As measured, undoped ZnTe (F-43m) has a band gap of 2.26 eV. DFT (PBEsol) gives the point defect Ga_{Zn} in zincblende zinc telluride (1/16 substitution) a calculated widest gap near the Fermi level of 0.968 eV and a calculated gap between filled and empty levels of 0.000 eV.
Experimentally, undoped Si3N4 (amorphous) has a band gap of 5.0 eV (approximate value). HSE06 hybrid DFT gives the neutral point defect V_{N} (site 1 of 2) in β-silicon nitride (P6_3/m, no. 176) (supercell size: 28 atoms) a calculated widest gap near the Fermi level of 2.001 eV and a calculated gap between filled and empty levels of 0.000 eV.
HSE06 hybrid DFT gives the point defect Te_{Bi} in Bi1 Li6 Sb1 (R-3m, no. 166) (-0.5% equibiaxial strain in (0001) ∥ cubic {111}, replacing 1 in every 4) (remark: doubtful) a calculated widest gap near the Fermi level of 0.907 eV, a net spin moment of the cell of 0.250 μB and a largest spin moment on one atom of 0.009 μB.
In experiments on CdTe (F-43m), the band gap is 1.47 eV (direct). HSE06@PBE predicts that CdTe (cadmium telluride) (P3m1, no. 156) has a calculated widest gap near the Fermi level of 1.354 eV and a calculated gap between filled and empty levels of 1.354 eV.
In experiments on Al0.5In0.5N (alloy, wurtzite, P63mc), the optical gap is 2.56 eV (film, sputtered on sapphire, degenerate n-type 10^20-10^21 cm-3, Burstein-Moss shifted). r²SCAN+D4 gives a neutral Al-on-In antisite in InAlN2 (I-42d) (32-atom cell) a calculated widest gap near the Fermi level of 1.946 eV and a calculated gap between filled and empty levels of 1.946 eV.
HSE03 predicts that Al2 In1 O6 Sc1 (R3, no. 146) has a calculated widest gap near the Fermi level of 4.752 eV and a calculated gap between filled and empty levels of 4.752 eV.
r2SCAN meta-GGA gives Ge1 N4 Si1 Sn1 (P2_1/m, no. 11) a calculated widest gap near the Fermi level of 2.248 eV and a calculated gap between filled and empty levels of 2.248 eV.
DFT-LDA gives Sn substituting for Al (site 2 of 2) in InGaAl2O6 (R3) (1 in 8) a calculated widest gap near the Fermi level of 2.238 eV and a calculated gap between filled and empty levels of 0.000 eV.
PBE0@PBE predicts that the point defect Bi_{Zr} in ordered Hf0.5Zr0.5O2 (P-4m2, no. 115) (1/4 substitution) has a calculated widest gap near the Fermi level of 4.178 eV, a calculated gap between filled and empty levels of 1.616 eV, a net spin moment of the cell of 1 μB and a largest spin moment on one atom of 0.162 μB.
r2SCAN meta-GGA predicts that S5 Se1 Zn6 (P3m1, no. 156) has a calculated widest gap near the Fermi level of 2.227 eV and a calculated gap between filled and empty levels of 2.227 eV.
Measurements on undoped CdSe0.4Te0.6 (alloy) find a band gap of 1.32 eV (minimum of gap versus composition). r2SCAN meta-GGA gives In substituting for Cd (site 3 of 5) in Cd5Se2Te3 (Cm) (1 in 15) a calculated widest gap near the Fermi level of 0.541 eV and a calculated gap between filled and empty levels of 0.000 eV.
HSE06 hybrid DFT gives Ni substituting for Al in CuPt-ordered GaAlAs2 (R3m) (1 in 7) a calculated widest gap near the Fermi level of 0.688 eV, a calculated gap between filled and empty levels of 0.497 eV and a largest spin moment on one atom of 1.365 μB.
DFT-LDA predicts that the point defect Cl_{O} (site 2 of 4) in Al1 Cd1 In1 O4 (R3m, no. 160) (+1.5% biaxial strain in the (0001) plane (indexed on the ordered cell), 6.25% Cl doping) has a calculated widest gap near the Fermi level of 0.547 eV and a calculated gap between filled and empty levels of 0.000 eV.
PBE+D3(BJ) gives Mo2 Se7 Te1 W2 (P3m1, no. 156) a calculated widest gap near the Fermi level of 0.516 eV and a calculated gap between filled and empty levels of 0.516 eV.
HSE06 hybrid DFT gives Hf1 O6 Pb2 Ti1 (Pmm2, no. 25) a calculated widest gap near the Fermi level of 3.657 eV and a calculated gap between filled and empty levels of 3.657 eV.
In the lab, CaF2 (Fm-3m) shows an optical gap of 11.2 eV (VUV reflectance). PBE+D3 gives α-calcium fluoride a calculated widest gap near the Fermi level of 7.469 eV and a calculated gap between filled and empty levels of 7.469 eV.